Simulation summary

Formula, Space group, System, Method, Remark, Result, lab value
Sr4In6O13, #45, -, "HSE06 with spin-orbit coupling where it matters, at 300 K", -, density of states effective mass for electrons mde with the HSE06 hybrid functional 0.34 m_0, -
Ca3GeSi2O9, #2, -, DFT (r2SCAN), -, ε∞ (r2SCAN) 2.79, -
Ba2Hf3S8, #12, -, hybrid DFT (HSE06), -, calculated energy band gap 2.61 eV, -
ZnFeSi2O6(100) slab, #15, -, r2SCAN+U+rVV10, -, surface energy 1.23 J/m^2, -
CsNdZnTe3, #63, -, DFT (r2SCAN), -, mean atomic volume 38.6 Å3/atom, "volume 36.83 Å³/atom (153 K, diffraction)"
Mn2Ga2Se5, #164, -, r2SCAN+rVV10, -, E_exfol 16.3 meV/Å^2; exfoliation energy excluding the vdW contribution 2.89 meV/Å^2, -
Zr6FeGa2, #189, -, DFT (r2SCAN), -, calculated energy band gap 0.00 eV, -
Bi4SnTe7, P-3m1, -, r2SCAN+rVV10, -, formation energy per atom -0.27 eV/atom, "formation enthalpy -255.8 kJ/mol (298 K, EMF)"
Ru2B3, P63/mmc, (10-11) surface, DFT (r2SCAN), -, surface energy 2.93 J/m^2, -
Sr2Al2O5, Ima2, (310) surface, r2SCAN+rVV10, may be polar, surface energy 2.08 J/m^2, -
Co3Si, #194, -, DFT (r2SCAN), -, largest local moment 1.43 μ_B; μ_0M_s 1.09 T; abs((N_↑ − N_↓)/(N_↑ + N_↓)) at EF 25 %; energy by which FM order is favored over the best competing order 16 meV per magnetic atom, -
La2HgO2S2, P42/nmc, -, DFT (r2SCAN), -, magnetization M 0.00 μ_B/atom, -
Zn4BeS5, #119, -, DFT (r2SCAN), -, density ρ 3.87 g/cm³; ΔE vs. competing phases 22 meV atom⁻¹; atomisation energy per atom 3.45 eV/atom, -
antiperovskite La3AlN(211) slab, #221, -, DFT-PBEsol, -, E_vac − EF 2.56 eV, -
ordered Cd0.125Zn0.875S, #216, -, DFT (r2SCAN), -, shear modulus G 32 GPa; modulus of elasticity in tension 84 GPa, -
Sc2PdAl(331) slab, #225, -, DFT (r2SCAN), -, surface energy 1.34 J/m^2, -